First-principles data

r²SCAN predicts that RhSn2 (I4/mcm) (+2% biaxial strain in the (110) plane) has a volume of 20.2 Å³ per atom. In the lab, unstrained RhSn2 (I4/mcm) shows a volume of 19.25 Å³/atom (diffraction).
r2SCAN+SOC predicts that Sr2Ag (I4/mcm) has a volume of 38.2 Å³ per atom.
HSE predicts that Ti3IrRh2 (P4/mmm) has a volume of 14.7 Å³ per atom.
PBEsol+D3(BJ) gives SrMgZnIn2 (I-4m2) a volume of 24.0 Å³ per atom.
GGA-PBEsol predicts that MgScHf (P3m1) has a volume of 22.5 Å³ per atom.
mBEEF gives NaCuS (P4/nmm) a volume of 16.6 Å³ per atom.
HSE03 gives Mg4CuGa (I422) (+3% biaxial strain in the (100) plane) a volume of 19.8 Å³ per atom.
HISS predicts that V6RhGa (Pm-3) has a volume of 13.0 Å³ per atom.
HISS+SOC predicts that CaAg5 (F-43m) has a volume of 20.6 Å³ per atom.
r²SCAN predicts that H2CdO2 (Cm) (+3% biaxial strain in the (001) plane) has a volume of 10.2 Å³ per atom. Experiment gives unstrained H2CdO2 (Cm) a volume of 9.85 Å³/atom (diffraction).
r²SCAN gives AcLuTe3 (Cmcm) a volume of 34.6 Å³ per atom.
r2SCAN+SOC gives CaZn2GeSi (I-4m2) a volume of 18.6 Å³ per atom.
DFT-LDA gives AuAg2 (Immm) a volume of 16.3 Å³ per atom.
r²SCAN predicts that ScTiNi2 (P4/mmm) has a volume of 14.6 Å³ per atom.
r²SCAN gives LaRu2GeP (I4mm) (+1% biaxial strain in the (001) plane) a volume of 18.1 Å³ per atom.
r2SCAN-L gives TiMoN2 (P312) a volume of 9.9 Å³ per atom.
PET-MAD-S 1.6 (machine-learned potential) predicts that B2 PdAl has a volume of 14.2 Å³ per atom.
rVV10 predicts that Sn4S6TeSe (P3m1) has a volume of 25.4 Å³ per atom.
GGA-PBEsol gives PdGa5 (P-62m) a volume of 16.4 Å³ per atom. Experimentally, PdGa5 (I4/mcm) has a volume of 17.33 Å³/atom (diffraction).
rVV10 predicts that ZrOHI (R-3m) has a volume of 16.4 Å³ per atom.
r²SCAN predicts that Ga5Al2As4Sb3 (R3m) has a volume of 25.4 Å³ per atom.
r2SCAN+D3(BJ)-ATM predicts that MgIn2ZrN4 (I-42m) has a volume of 14.8 Å³ per atom.
r²SCAN gives Ca2Mg2Au4AlGa (C222) (-4.5% biaxial strain in the (010) plane) a volume of 20.2 Å³ per atom.
PET-OMat-S (machine-learned potential) predicts that TiSi4C5 (Imm2) has a volume of 11.1 Å³ per atom.